First-principles data

Task: estimate the PET-OMat-S (machine-learned potential) result for Ir3MoTi4 [No. 139] (remark: without LO-TO splitting).
Answer: maximum zone-center phonon frequency (no LO-TO splitting) 340 cm-1

Task: estimate the r2SCAN+D3(BJ) result for ScZn2LiO4 [No. 121] (remark: without LO-TO splitting).
Answer: maximum zone-center phonon frequency (no LO-TO splitting) 625 cm-1

Q: What does r²SCAN give for Ga2Rb2SeTe3 [No. 5] (remark: without LO-TO splitting)?
A: The maximum zone-center phonon frequency (no LO-TO splitting) is 232 cm-1.

Task: estimate the r²SCAN result for SnAg2MgSe4 [No. 121] (+1% equibiaxial strain in (100)) (remark: without LO-TO splitting).
Answer: maximum zone-center phonon frequency (no LO-TO splitting) 281 cm-1

Task: estimate the HSE06 result for AlGa2AsSb2 [No. 44] (with the lattice vectors of Ga2AlPSb2) (remark: without LO-TO splitting).
Answer: maximum zone-center phonon frequency (no LO-TO splitting) 348 cm-1

Q: What does MACE-MPA-0 (machine-learned potential) give for Sc2SbSe [No. 123] (with the lattice vectors of In2SbSe) (remark: without LO-TO splitting)?
A: The maximum zone-center phonon frequency (no LO-TO splitting) is 161 cm-1.

Q: What does SevenNet-0 (machine-learned potential) give for MoVN [No. 129] (remark: without LO-TO splitting)?
A: The maximum zone-center phonon frequency (no LO-TO splitting) is 399 cm-1.

Task: estimate the HSE06 result for IrSr2H5 [No. 107] (+3.6% uniaxial deformation along [001]) (remark: without LO-TO splitting).
Answer: maximum zone-center phonon frequency (no LO-TO splitting) 2001 cm-1

Task: estimate the PBEsol result for NaLiBe2Sb2 [P-3m1] (remark: without LO-TO splitting).
Answer: maximum zone-center phonon frequency (no LO-TO splitting) 482 cm-1

Q: What does LDA give for BiMgRb [No. 129] (-2.25% equibiaxial strain in (110)) (remark: without LO-TO splitting)?
A: The maximum zone-center phonon frequency (no LO-TO splitting) is 252 cm-1.

Task: estimate the PET-OMAD-S (machine-learned potential) result for Zn2PdBa [No. 166] (+1.2% equibiaxial strain in (0001)) (remark: without LO-TO splitting).
Answer: maximum zone-center phonon frequency (no LO-TO splitting) 172 cm-1

Task: estimate the rev-vdW-DF2 result for 3R-InSe (+2.4% equibiaxial strain in (0001)) (remark: without LO-TO splitting).
Answer: maximum zone-center phonon frequency (no LO-TO splitting) 208 cm-1
When unstrained InSe (gamma (layered), R3m) is measured, the highest zone-centre phonon is 227 cm⁻¹ (Raman).

Task: estimate the SevenNet-l3i5 (machine-learned potential) result for Cu3AsTe2Se2 [No. 5] (+3% uniaxial deformation along [001]) (remark: without LO-TO splitting).
Answer: maximum zone-center phonon frequency (no LO-TO splitting) 195 cm-1

Q: What does HSE06 give for AgTiZr [No. 107] (+1% uniaxial deformation along [100]) (remark: without LO-TO splitting)?
A: The maximum zone-center phonon frequency (no LO-TO splitting) is 260 cm-1.

Task: estimate the vdW-DF2 result for Ni2TaSi2 [No. 139] (remark: without LO-TO splitting).
Answer: maximum zone-center phonon frequency (no LO-TO splitting) 504 cm-1

Task: estimate the HISS result for La3As2O [No. 71] (remark: without LO-TO splitting).
Answer: maximum zone-center phonon frequency (no LO-TO splitting) 226 cm-1